r2SCAN gives Ga₃PdLa in Cmcm a CIELAB lightness of 76, a colour parameter a* of 1, a CIE b* of 4 and a C* (CIELAB color) of 4.

r2SCAN+rVV10 predicts that BiCa₂TlCl₈ in P2/m has a cell volume per atom of 30 Å^3/atom.

r2SCAN predicts that BeRb₂SiO₄ in Fddd has a n(Rb 4p) per atom summed over filled states of 5.9, a band center ε_4p − E_VBM of occupied Rb states of -9.16 eV, a n(Si 3p) per atom summed over filled states of 0.9, a band center ε_3p − E_VBM of occupied Si states of -3.61 eV, a n(O 2p) per atom summed over filled states of 5.1 and a band center ε_2p − E_VBM of occupied O states of -2.05 eV.

r2SCAN gives In₈Ag₃Y₃ in Immm an average partial charge on yttrium by Bader partitioning of 1.56 e, an average partial charge on silver by Bader partitioning of -0.44 e and an average partial charge on indium by Bader partitioning of -0.42 e.

r2SCAN gives Ga₄V₂Hf in I4/mmm a calculated energy band gap of 0.0 eV. In experiments on Ga4V2Hf (I4/mmm), the band gap is 0 eV (a metal, no gap).

r2SCAN predicts that Y5AgS4 in C2/m has a ρλ along the worst axis of 29.2 ×10⁻¹⁶ Ω m².

r2SCAN+rVV10 shifted to the HSE06 gap predicts that C₁₄H₉N₃O₃ in P2₁ has a direct-transition absorption onset at α = 1 × 10⁴ cm⁻¹ of 3.13 eV, a calculated offset of the absorption onset above the band gap of 0.09 eV, a direct-transition absorption onset at α = 10 × 10⁴ cm⁻¹ of 3.96 eV, an optical absorption coefficient for vertical transitions at a wavelength of 589 nm of 0.00 per μm and a photovoltaic efficiency limit of a 0.5 μm film from direct optical transitions of 2.6 %.

r2SCAN predicts that PdIr₂CoLa₆ in R3 has a real part ε1 of the complex permittivity for 633 nm light of 0.33 and an imaginary part of the dielectric constant at a wavelength of 633 nm of 17.